First-principles data

| crystal | symmetry | theory | volume [Å³/atom] | measured |
|---|---|---|---|---|
| MnB4 | Immm | DFT (PBEsol) | 7.2 | MnB4 (C2/m): volume 7.33 Å³/atom (diffraction) |